According to DFT-PBEsol, CdLaAsO (P4/nmm, No. 129) has a volume per atom of 19.9 Å³/atom.
According to DFT-PBEsol, B2NP (R3m, No. 160) (+3% biaxial strain parallel to (10-10)) has a volume per atom of 9.1 Å³/atom.
At the DFT-r2SCAN level, ordered Hf0.5Ti1.5CN (I4/mmm, No. 139) shows a volume per atom of 10.4 Å³/atom.
According to DFT-PBEsol, SnSrTe2 (R-3m, No. 166) has a volume per atom of 33.9 Å³/atom.
According to r2SCAN+SOC, YLaRbKTe4 (P2/m, No. 10) (-1.6% biaxial strain parallel to (001)) has a volume per atom of 38.0 Å³/atom.
At the DFT-r2SCAN level, SnCuRu (P4/nmm, No. 129) shows a volume per atom of 15.3 Å³/atom.
At the PBEsol+D3(BJ) level, ordered In0.5Ga0.5Te0.25Se0.25S0.5 (Cm, No. 8) shows a volume per atom of 25.6 Å³/atom.
At the r2SCAN+SOC level, wolframite-type VInO4 (-1.5% biaxial strain parallel to (100)) shows a volume per atom of 10.8 Å³/atom. Experimentally, unstrained VInO4 (Cmcm) has a volume of 13.53 Å³/atom (diffraction).
According to r2SCAN+SOC, SrPd2In (P63/mmc) (+1% uniaxial strain along [11-20]) has a volume per atom of 23.8 Å³/atom.
At the DFT-r2SCAN level, Ag2Au2SnSb (P4mm) shows a volume per atom of 20.5 Å³/atom.
According to DFT-r2SCAN, YLa3S6 (P3m1, No. 156) (-0.5% biaxial strain parallel to (11-20)) has a volume per atom of 26.0 Å³/atom.
At the WC level, Rb2AgInF6 (Fm-3m) shows a volume per atom of 17.8 Å³/atom.
According to PET-OMAD-S (machine-learned potential), SnY3Mg2 (P-3m1, No. 164) has a volume per atom of 25.7 Å³/atom.
According to DFT (LDA), ZnK2MgH5F (I4mm, No. 107) has a volume per atom of 11.7 Å³/atom.
At the r2SCAN+rVV10 level, PbSi4O9 (C2, No. 5) shows a volume per atom of 11.0 Å³/atom.
At the DFT-r2SCAN level, Sr2CaAu (Amm2) shows a volume per atom of 40.1 Å³/atom.
According to DFT (LDA), ordered In0.75Al0.25As (P3m1, No. 156) (+0.75% biaxial strain parallel to (0001)) has a volume per atom of 26.4 Å³/atom.
At the DFT-PBEsol level, TiZnLu2O6 (R-3, No. 148) shows a volume per atom of 11.5 Å³/atom.
According to LDA+U, ordered ZnS0.5Se0.5 (P3m1, No. 156) (1 GPa) has a volume per atom of 19.4 Å³/atom.
At the DFT-PBEsol level, WTiSi (I4mm, No. 107) shows a volume per atom of 14.6 Å³/atom.
According to DFT-r2SCAN, PdPt3Si2 (Cm, No. 8) has a volume per atom of 15.4 Å³/atom.
At the DFT-r2SCAN level, ordered MgScMo0.5W0.5O4 (C2/m, No. 12) (15 GPa) (remark: not the ground state) shows a volume per atom of 10.8 Å³/atom.
At the DFT (LDA) level, Al7Ir (Cmmm, No. 65) shows a volume per atom of 14.8 Å³/atom.
At the PBEsol+U level, PdNiBa2O6 (P3m1, No. 156) shows a volume per atom of 13.8 Å³/atom.